When Sc2O2S (No. 164) is calculated with DFT (r2SCAN), the cell volume per atom is 13.6 Å³ per atom. Experimentally, Sc2O2S (P63/mmc) has a volume of 13.43 Å³/atom (diffraction).
When Mg2SiO4 (No. 122) is calculated with DFT (r2SCAN), the cell volume per atom is 11.1 Å³ per atom. In experiments on Mg2SiO4 (Pnma), the volume is 10.37 Å³/atom (diffraction).
When KCuInGaTe4 (No. 82) is calculated with PET-OMAD-S (machine-learned potential), the cell volume per atom is 33.3 Å³ per atom.
We ran DFT-PBEsol on WRu3Al2 (No. 123) and found that its cell volume per atom is 13.7 Å³ per atom.
We ran EAM (force field) on CoNiAg4 (P4/mmm) and found that its cell volume per atom is 15.3 Å³ per atom.
We ran hybrid DFT (HSE06) on ordered YAl0.75Ga0.25O3 (No. 2) and found that its cell volume per atom is 10.3 Å³ per atom.
When ordered Hf0.5Ti0.5B2 (No. 191) (1 + 1 superlattice) is calculated with OFR2, the cell volume per atom is 9.2 Å³ per atom.
When vacancy-ordered double perovskite Cs2SnBr6 (Fm-3m) is calculated with DFT-PBEsol, the cell volume per atom is 35.1 Å³ per atom.
We ran SevenNet-0 (machine-learned potential) on SrMnRuAs2 (No. 22) (remark: not the ground state) and found that its cell volume per atom is 19.7 Å³ per atom.
We ran SCAN on ordered Cd0.5Hg0.5S0.75Se0.25 (No. 25) and found that its cell volume per atom is 26.3 Å³ per atom.
We ran optB88-vdW on TaPt2 (Immm) and found that its cell volume per atom is 16.2 Å³ per atom. As measured, TaPt2 (Cmcm) has a volume of 15.90 Å³/atom (diffraction).
When LuScSe2 (No. 160) is calculated with HISS, the cell volume per atom is 21.2 Å³ per atom.
We ran PET-OMAD-S (machine-learned potential) on Ca2RhSi (Amm2) and found that its cell volume per atom is 23.2 Å³ per atom.
When KNbO3 (No. 148) is calculated with PET-OMat-S (machine-learned potential), the cell volume per atom is 16.0 Å³ per atom. In experiments on KNbO3 (P4mm), the volume is 12.98 Å³/atom (diffraction).
We ran DFT (r2SCAN) on NbCr7 (No. 139) and found that its cell volume per atom is 12.2 Å³ per atom.
When Ba2LiAuAs2 (P-6m2) (-1% biaxial strain in the (10-10) plane) is calculated with hybrid DFT (HSE06), the cell volume per atom is 26.9 Å³ per atom.